Computed values

tetragonal Cd₂ZnSe₃ (I4̄m2, no. 119), +2% biaxial strain in the (001) plane | HSE06@PBE | computed minimum direct band gap 1.501 eV [experimental value: unstrained Cd2ZnSe3 (alloy, P63mc): band gap 1.99 eV (295 K, photoluminescence)]
2H-WTe₂, +1.5% biaxial strain in the (0001) plane, other dimensions held | GGA-PBE | computed minimum direct band gap 0.870 eV
trigonal Cs₂PdC₂ (P3̄m1, no. 164), at 2 GPa | GW (G0W0@LDA) | computed minimum direct band gap 2.511 eV
M'-YTaO4 (P2/c), -0.75% biaxial strain in the (001) plane | HSE | computed minimum direct band gap 6.020 eV [experimental value: unstrained YTaO4 (C2/c): band gap 5.0 eV (transmittance)]
tetragonal ZrGeO₄ (I4̄m2, no. 119), +4.5% biaxial strain in the (110) plane, other dimensions held | r²SCAN | computed minimum direct band gap 3.100 eV
trigonal ordered Ge₀.₂₅Si₀.₇₅O₂ (P3, no. 143), -1.6% uniaxial strain along [0001] | HSE06+D3(BJ) | computed minimum direct band gap 6.662 eV
hexagonal LiI | GW (G0W0@PBE) | computed minimum direct band gap 6.247 eV [experimental value: LiI (P63mc): optical gap 6.12 eV (film, exciton spectrum)]
ZrSiO4 (Cmmm), on the lattice of TiSiO4 | HSE03 | computed minimum direct band gap 2.592 eV
cubic ordered Si₀.₅Ge₀.₅O₂ (F4̄3m, no. 216) | PBE0 | computed minimum direct band gap 6.876 eV
Ba3Ti2SnO9 (Cmmm) | HSEsol | computed minimum direct band gap 3.841 eV
CoNbS₄, nanosheet, +1% uniaxial strain along a shortest lattice vector | HSE (remark: doubtful: the step to a band edge, which was taken from another method's bands, may not hold here) | computed minimum direct band gap 1.163 eV
rhombohedral InGa₂AlO₆ (R3, no. 146), +3.38% shear strain between [0001] and [11-20] | HSE06@PBE | computed minimum direct band gap 4.544 eV
Na2LiS3 (Amm2) | HSE06@PBE | computed minimum direct band gap 2.717 eV
monoclinic NaMg₄LaP₄ (P2/m, no. 10) | HSE06@PBE | computed minimum direct band gap 1.632 eV
MoSTe, nanosheet | GGA-PBE | computed minimum direct band gap 1.396 eV
tetragonal CsNaHI (P4mm, no. 99) | LDA | computed minimum direct band gap 3.148 eV
monoclinic ZnSnO₂ (Pm, no. 6) | LDA | computed minimum direct band gap 0.732 eV
trigonal ordered GaP₀.₅As₀.₅ (P3m1, no. 156), +1.5% biaxial strain in the (0001) plane | GGA-PBEsol | computed minimum direct band gap 0.608 eV [experimental value: GaP0.5As0.5 (alloy, F-43m): smallest direct gap 2.04 eV (polycrystal, 1e+17 carriers per cm³, 300 K, electroreflectance)]
monoclinic GeSi₂N₄ (P2₁/m, no. 11), -0.8% biaxial strain in the (001) plane | PBE+D3 | computed minimum direct band gap 3.776 eV
tetragonal K₂TaNbO₆ (P4/mmm, no. 123) | LDA | computed minimum direct band gap 1.936 eV
SiSn (Pmma) | B3LYP | computed minimum direct band gap 0.399 eV
trigonal LaLuAl₂O₆ (P3̄m1, no. 164), +0.75% biaxial strain in the (11-20) plane | HSE06@PBE | computed minimum direct band gap 5.464 eV
orthorhombic BiSbO₄ (Cmmm, no. 65), -1.6% biaxial strain in the (001) plane | GGA-PBEsol | computed minimum direct band gap 1.788 eV
c-Si | GGA-PBE | computed minimum direct band gap 2.548 eV [experimental value: smallest direct gap 3.37 eV (0 K, at Gamma point)]